Calculated properties

With r²SCAN, we obtain for a 2D sheet of MoSeTe a calculated energy band gap of 1.34 eV.
Calculations on SbGaN2 [P3m1] with HSEsol yield a calculated energy band gap of 0.35 eV.
With HSE06@PBE, we obtain for AgNbO3 [Pm-3m] a calculated energy band gap of 3.34 eV. Experimentally, AgNbO3 (phase not stated) has a band gap of 2.7 eV.
Calculations on ilmenite-type LiNbO3 [R-3] with PBE0@PBE yield a calculated energy band gap of 6.58 eV. In the lab, LiNbO3 (R3c) shows an optical gap of 3.79 eV.
With PBE+D3(BJ), we obtain for Sn2GeSiO8 [Pm] a calculated energy band gap of 1.51 eV.
Calculations on ZnTiO3 [C2/m] with HSE06 yield a calculated energy band gap of 4.73 eV. When ZnTiO3 (R-3) is measured, the band gap is 3.1 eV.
Calculations on PtNi3SiGe3 [Pm] (-3% (001) biaxial strain, out-of-plane dimension fixed) with PBEsol yield a calculated energy band gap of 0.00 eV.
With LDA, we obtain for GaAlO3 [R-3] a calculated energy band gap of 4.06 eV. Experiment gives GaAlO3 (alloy, R-3c) a band gap of 6.45 eV (film, XPS energy-loss onset).
With PBEsol, we obtain for Ru3Rh [P-6m2] ((0001) biaxial strain, ε = -0.5%) a calculated energy band gap of 0.00 eV.
With r²SCAN, we obtain for MgZn2O3 [P-3m1] (under 6 GPa) a calculated energy band gap of 2.57 eV. When MgZn2O3 (alloy, P63mc) is measured, the band gap is 3.99 eV (film, optical transmission).
With HSE06, we obtain for ordered Si0.5Ge0.5 [P3m1] a calculated energy band gap of 1.06 eV. In experiments on Si0.5Ge0.5 (alloy, amorphous), the optical gap is 1.43 eV (film, hydrogenated a-Si,Ge:H, about 50 at.% Ge, magnetron sputtered, Tauc plot).
With PBE, we obtain for RuOS [Pmn2_1] ((001) biaxial strain, ε = -0.8%) a calculated energy band gap of 1.30 eV.
Calculations on zinc-blende AlP [F-43m] with HSE06@PBE yield a calculated energy band gap of 2.35 eV. Measurements on it find a band gap of 2.45 eV (zincblende, 298 K, indirect).
Calculations on ordered Sn0.25Si0.75O2 [C2] with HSE06@PBE yield a calculated energy band gap of 5.29 eV.
With HSE06, we obtain for a 2D sheet of InS (-1.6% in-plane uniaxial strain perpendicular to the shortest lattice vector) a calculated energy band gap of 2.68 eV.
With HSE06@PBE, we obtain for ordered MoSe1.5Te0.5 [P3m1] ((0001) biaxial strain, ε = -0.75%) a calculated energy band gap of 1.03 eV. As measured, MoSe1.5Te0.5 (alloy, P63/mmc) has an optical gap of 1.42 eV (1 layer, photoluminescence peak).
With PBE+D3(BJ), we obtain for InSb3Se3Te3 [Cm] a calculated energy band gap of 0.00 eV.
Calculations on HgS [F-43m] (on the lattice of HgSe) with r2SCAN+SOC (remark: doubtful: so small a gap may close between the k-points) yield a calculated energy band gap of 0.03 eV. In experiments on HgS (F-43m), the optical gap is 0.54 eV (film, absorption edge from transmission and reflection).
Calculations on a 2D sheet of In2ScSbSe2Te4 (using the Bi2ScSbSe2Te4 cell parameters) with PBE yield a calculated energy band gap of 0.30 eV.
With GW (G₀W₀@PBEsol), we obtain for InAlO3 [R32] a calculated energy band gap of 3.98 eV.
With optB88-vdW, we obtain for β-Lu2Si2O7 ((001) biaxial strain, ε = +3%) a calculated energy band gap of 4.39 eV. As measured, unstrained Lu2Si2O7 (C2/m) has an optical gap of 7.15 eV (10 K, exciton peak in synchrotron VUV luminescence excitation).
With HSE06@PBE, we obtain for YIn2AlN4 [Pm] a calculated energy band gap of 1.83 eV.
With PBE, we obtain for Ni4AgZn5 [P4/mmm] (+0.75% strain applied along the [110] axis) a calculated energy band gap of 0.00 eV.
Calculations on Zn4SSe2Te [P3m1] with PBE yield a calculated energy band gap of 0.29 eV.